Computed values

| formula | symmetry | system | theory | remark | result | measured |
|---|---|---|---|---|---|---|
| AlB4O8H | Pmmn, No. 59 | - | DFT-r2SCAN | - | atomic volume 6.9 Å³/atom | - |
| VPo2 | C2/m, No. 12 | (001) surface | r2SCAN+rVV10 | - | work function 4.74 eV | - |
| Mg3Mn2O5 | R-3m | double counting: following, bands: pbesol, kelvin: 600 | PBEsol+DMFT at 600 K with no U on the anions | - | share of the density of states projected onto magnetic ions at the poorer gap edge in dynamical mean-field theory (0 if there is no gap or a wide band sets it) 0.00 % | - |
| Ta2Cr3C2 | I4/mmm | - | DFT-r2SCAN | - | ρ 10.40 g/cm3; cohesion energy 6.27 eV per atom; D(EF) 0.297 per eV per atom | - |
| TiReO4 | I41md | - | r2SCAN+U | - | max. AM spin splitting 0.57 eV; average altermagnetic (AM) splitting of opposite-spin bands 0.124 eV; energy gain of the most stable altermagnetic configuration over the lowest non-altermagnetic one 3.9 meV per magnetic atom | - |
| MnTe | F-43m | - | DFT-r2SCAN | - | K0 40 GPa | MnTe (F-43m): bulk modulus = 37 GPa (film, from Brillouin-scattering elastic constants) |
| VPd2Se6 | P-3m1, No. 164 | double counting: fixed, bands: r2scan, kelvin: 600 | r2SCAN+DMFT at 600 K with a fixed double counting, paramagnetic | - | energy gap from paramagnetic DMFT 0.0 eV; largest long-lived local moment of the paramagnet along a single axis from dynamical mean-field theory 1.02 μ_B; largest equal-time local moment ⟨m_z²⟩^(1/2) from dynamical mean-field theory (DMFT) 1.96 μ_B | - |
| MnZnO2 | R-3m, No. 166 | - | r2SCAN+U | - | magnetic moment per atom 0.00 μB/atom | - |
| Si3S7 | P-1, No. 2 | - | r2SCAN+rVV10 | - | ρ 2.06 g/cm3; energy above the convex hull of competing phases 37 meV/atom; cohesion energy 4.24 eV per atom | - |
| Ni3GeO5 | R-3m, No. 166 | - | r2SCAN+U | the magnetic order is undecided | magnetic moment per atom 0.06 μB/atom | - |
| NiCoB | Fmmm, No. 69 | (111) surface | DFT-r2SCAN | - | work function 4.73 eV | - |
| GeAs2S5 | Pba2 | - | r2SCAN+rVV10 | - | theoretical smallest direct gap 1.66 eV | - |